Calculated properties

Compound, Space group, Theory, Result, expt.
KAsSe₂, Cc, r2SCAN+D3, theoretical Eg 1.80 eV, -
BaMnF4, Cmc21, r²SCAN, V/N 15.8 Å3/atom, "volume = 15.93 Å³/atom (245 K, diffraction)"